First-principles data

Q: What does r2SCAN give for CaNiGa<sub>2</sub> (space group Cmcm)?
A: The plasma frequency along the a axis is 5.2 eV, the ħω_p,b is 3.9 eV and the plasma energy along the c axis is 5.8 eV.

Task: estimate the r2SCAN result for Zn<sub>2</sub>PdO<sub>4</sub> (space group P4<sub>1</sub>22) (temp. 300 K).
Answer: upper cut-off frequency enclosing 50% of the integrated spectral thermal conductivity κ(ω) 51 1/cm and upper cut-off frequency enclosing 90% of the integrated spectral thermal conductivity κ(ω) 94 1/cm

Task: estimate the r2SCAN result for ZnBeS<sub>2</sub> (space group Cm) (temp. 300 K).
Answer: median phonon mean free path for heat conduction 210 nm, median speed of heat-carrying phonons 3.4 km s⁻¹ and thermal-conductivity-weighted median phonon lifetime 58 ps

Q: What does r2SCAN + SOC give for CoSbP (space group P2<sub>1</sub>/c) (remark: The undoped crystal's own electrons and holes change the coefficient by 10 μV/K or more up to 10¹⁸ per cm³ at 300 K, up to 10¹⁹ at 600 K and up to 10²⁰ at 900 K, and the second set's often at heavier doping and lower temperature too. Those values hang on the gap, and on giving electrons and holes the same relaxation time. r2SCAN usually makes a gap too narrow. HSE06 gives these bands a gap of 0.28 eV)?
A: The undoped electrical conductivity over relaxation time along the best-conducting direction at 300 K is 0.11 ×10¹⁸ per Ω m s, the undoped electrical conductivity over relaxation time along the best-conducting direction at 600 K is 2.0 ×10¹⁸ per Ω m s, the undoped electrical conductivity over relaxation time along the best-conducting direction at 900 K is 7.0 ×10¹⁸ per Ω m s, the intrinsic conductivity per relaxation time σ/τ at 300 K along the second most conductive axis is 0.043 ×10¹⁸ per Ω m s, the intrinsic conductivity per relaxation time σ/τ at 600 K along the second most conductive axis is 0.91 ×10¹⁸ per Ω m s and the intrinsic conductivity per relaxation time σ/τ at 900 K along the second most conductive axis is 3.4 ×10¹⁸ per Ω m s.

As measured, La2(CN2)NCl (Cmmm) has a volume of 18.23 Å³/atom (293 K, diffraction).
Task: estimate the r2SCAN result for La<sub>2</sub>(CN<sub>2</sub>)NCl (space group Cmmm).
Answer: average volume per atom 18.2 Å^3/atom

Task: estimate the r2SCAN result for NaInSe<sub>2</sub> (space group R-3m) (temp. 300 K).
Answer: size of cubic forces relative to harmonic forces in per cent for classical thermal motion 25, Γ<sub>4ph</sub> as a percentage of Γ<sub>total</sub> for heat-carrying phonons 13 and off-diagonal contribution to lattice thermal conductivity in percent 9

Q: What does r2SCAN+rVV10 give for KCeSe<sub>4</sub> (space group P4/nbm) (temp. 300 K)?
A: The lattice thermal conductivity κ<sub>L</sub> is 2.0 W/mK, the k<sub>L</sub> (no isotope scattering) is 2.0 W/mK, the phonon thermal conductivity κ<sub>ph</sub> in grains of size 100 nm is 1.6 W/mK, the phonon thermal diffusivity D<sub>ph</sub> is 1.4 mm²/s, the volumetric specific heat at constant volume is 1.43 MJ/(m³ K) and the heat-capacity-weighted mean anharmonic linewidth relative to frequency (%) is 2.0.

Q: What does r2SCAN + SOC give for electrons in the conduction band of RbBrF<sub>6</sub> (space group R-3m) (remark: The electrons are so heavy that they may hop rather than move in bands, which the calculation assumes)?
A: The Seebeck coefficient S at T = 900 K and doping concentration 1e+18 cm⁻³ is -831 uV/K, the Seebeck coefficient S at T = 900 K and doping concentration 1e+19 cm⁻³ is -633 uV/K, the Seebeck coefficient S at T = 900 K and doping concentration 1e+20 cm⁻³ is -434 uV/K and the Seebeck coefficient S at T = 900 K and doping concentration 1e+21 cm⁻³ is -232 uV/K.

Task: estimate the r2SCAN + SOC result for BaYSe<sub>2</sub>F (space group P4/mmm).
Answer: number density of carriers of each sign without doping at 900 K 2.1e+14 cm^-3

Task: estimate the r2SCAN result for BaCuF<sub>5</sub> (space group Immm) (temp. 300 K).
Answer: phonon thermal conductivity in the a direction inside one 100 nm grain 1.1 W/mK, single-grain lattice thermal conductivity κ<sub>l</sub> (b axis, 100 nm grain) 1.7 W/mK and c-axis κ<sub>ph</sub> within one 100 nm crystallite 0.86 W/mK

Q: What does r2SCAN + SOC give for electrons in the conduction band of pyrochlore Y<sub>2</sub>Ti<sub>2</sub>O<sub>7</sub>?
A: The Seebeck coefficient S at T = 300 K and doping concentration 1e+18 cm⁻³ is -563 uV/K, the Seebeck coefficient S at T = 300 K and doping concentration 1e+19 cm⁻³ is -366 uV/K, the Seebeck coefficient S at T = 300 K and doping concentration 1e+20 cm⁻³ is -188 uV/K and the Seebeck coefficient S at T = 300 K and doping concentration 1e+21 cm⁻³ is -100 uV/K.

Task: estimate the r2SCAN + SOC result for ZrCuSiAs-type LaZnAsO (space group P4/nmm) (remark: The undoped crystal's own electrons and holes change the coefficient by 10 μV/K or more up to 10¹⁸ per cm³ at 900 K, and the second set's often at heavier doping and lower temperature too. Those values hang on the gap, and on giving electrons and holes the same relaxation time. r2SCAN usually makes a gap too narrow. HSE06 gives these bands a gap of 1.21 eV).
Answer: number density of carriers of each sign without doping at 600 K 1.5e+16 cm^-3 and number density of carriers of each sign without doping at 900 K 4e+17 cm^-3

Task: estimate the r2SCAN result for K<sub>2</sub>S<sub>2</sub>O<sub>7</sub> (space group C2/c).
Answer: first-neighbor distance r(S–O) 1.44 Å and first-neighbor distance r(K–O) 2.71 Å

Q: What does r2SCAN+U give for alpha-VO(TeO<sub>3</sub>) (temp. 600 K)?
A: The 50% quantile of the κ<sub>L</sub>-weighted phonon frequency distribution for a 100 nm grain size is 68 1/cm and the 90% quantile of the κ<sub>L</sub>-weighted phonon frequency distribution for a 100 nm grain size is 243 1/cm.

Task: estimate the r2SCAN result for Sm<sub>3</sub>NiGaS<sub>7</sub> (space group P6<sub>3</sub>) (temp. 600 K).
Answer: κ<sub>L</sub> along a 0.78 W/mK, LTC along the b-axis 0.78 W/mK and lattice thermal conductivity along the c axis 1.3 W/mK

Task: estimate the r2SCAN+rVV10 result for C<sub>12</sub>H<sub>16</sub>MgO<sub>8</sub> (space group P2<sub>1</sub>/c).
Answer: constant-volume specific heat (Cv, 298 K) 1.15 J/g·K

Q: What does r2SCAN give for InGa7N8 (space group Cm)?
A: The temperature coefficient of the conduction band edge at 300 K (fixed lattice) is -0.13 meV/K, the zero-point renormalization of the conduction band minimum at fixed lattice parameters is -74 meV and the conduction band edge shift at 300 K (fixed lattice) is -96 meV.

Q: What does r2SCAN give for KAuO<sub>2</sub> (space group Pmmm) (temp. 600 K)?
A: The lattice thermal conductivity κ<sub>L</sub> is 4.9 W/mK, the k<sub>L</sub> (no isotope scattering) is 4.9 W/mK, the phonon thermal conductivity κ<sub>ph</sub> in grains of size 100 nm is 4.4 W/mK, the phonon thermal diffusivity D<sub>ph</sub> is 2.0 mm²/s, the volumetric specific heat at constant volume is 2.47 MJ/(m³ K) and the heat-capacity-weighted mean anharmonic linewidth relative to frequency (%) is 5.2.

Q: What does r2SCAN give for Zr<sub>5</sub>Sn<sub>4</sub> (space group P6<sub>3</sub>/mcm) (remark: without LO-TO splitting)?
A: The highest optical phonon frequency at Γ is 253 1/cm.

Q: What does r2SCAN and HSE06 give for CuMg<sub>2</sub>O<sub>3</sub> (space group C2/m)?
A: The maximum polar LO phonon wavenumber is 728 1/cm.

Task: estimate the r2SCAN + SOC result for hole-type charge carriers in TlBS<sub>2</sub> (space group R-3m).
Answer: (S²σ/τ)_max at T = 300 K 18 ×10¹⁰ W/(m K² s), (S²σ/τ)_max at T = 600 K 23 ×10¹⁰ W/(m K² s) and (S²σ/τ)_max at T = 900 K 26 ×10¹⁰ W/(m K² s)

Q: What does r2SCAN + SOC give for electrons in the conduction band of Sr<sub>3</sub>Ga<sub>2</sub>N<sub>4</sub> (space group C2/c)?
A: The maximum PF/τ at 300 K with a Seebeck coefficient of at least 100 μV/K in magnitude is 2.0 ×10¹⁰ W/(m K² s), the maximum PF/τ at 600 K with a Seebeck coefficient of at least 100 μV/K in magnitude is 5.5 ×10¹⁰ W/(m K² s) and the maximum PF/τ at 900 K with a Seebeck coefficient of at least 100 μV/K in magnitude is 11 ×10¹⁰ W/(m K² s).

Q: What does r2SCAN give for BaSc2F8 (space group C2/m) (at 300 K)?
A: The 50% quantile of the κ<sub>L</sub>-weighted phonon frequency distribution for a 100 nm grain size is 88 1/cm and the 90% quantile of the κ<sub>L</sub>-weighted phonon frequency distribution for a 100 nm grain size is 286 1/cm.

Task: estimate the r2SCAN+rVV10 result for EuI2 (space group Pnma) (at 300 K).
Answer: κ<sub>L</sub> along a 0.82 W/mK, LTC along the b-axis 0.99 W/mK and lattice thermal conductivity along the c axis 1.1 W/mK